Computed values

## rhombohedral Na3WO3F3 in R3
r²SCAN results
volume: 13.2 Å³ per atom

## hexagonal ScPdGa in P-6m2
BLYP results
volume: 18.6 Å³ per atom

## triclinic Ti4Ta4CrMo in P-1
HSE12 results
volume: 16.7 Å³ per atom

## monoclinic KCl2 in C2/m
PET-OMAD-S (machine-learned potential) results
volume: 31.0 Å³ per atom

## D023 Pd3In, +1% isotropic strain within the (100) plane
PET-MAD-S 1.6 (machine-learned potential) results
volume: 16.1 Å³ per atom

## trigonal FrLi3S2 in P-3m1, +1% isotropic strain within the (10-10) plane
GGA-PBEsol results
volume: 32.5 Å³ per atom

## rhombohedral Pd3B2 in R-3c
r²SCAN results
volume: 11.9 Å³ per atom

## VRh in Pm-3m
r²SCAN results
volume: 13.9 Å³ per atom
experimental value: VRh (P4/mmm): volume = 13.58 Å³/atom (diffraction)

## rhombohedral Ga3Al4Sb7 in R3m
PET-MAD-S 1.6+D3(BJ) (machine-learned potential) results
volume: 28.8 Å³ per atom

## MgV2O2F8 in C2/m
SCAN+rVV10 results
volume: 13.6 Å³ per atom

## rhombohedral YScSe2 in R3m
r2SCAN+SOC results
volume: 22.3 Å³ per atom

## orthorhombic TiNbAl in Imm2
r²SCAN results
volume: 16.9 Å³ per atom

## Sc3Ru2In3 in P-62m
r2SCAN+D3(BJ)+SOC results
volume: 19.3 Å³ per atom

## tetragonal CaLiBi in I4/mmm
GGA-PBEsol results
volume: 26.9 Å³ per atom

## rhombohedral BSe in R-3m, +1% isotropic strain within the (0001) plane
r2SCAN+D3(BJ) results
volume: 16.4 Å³ per atom

## Sn2PbSi in I-42d
DFT-LDA results
volume: 30.0 Å³ per atom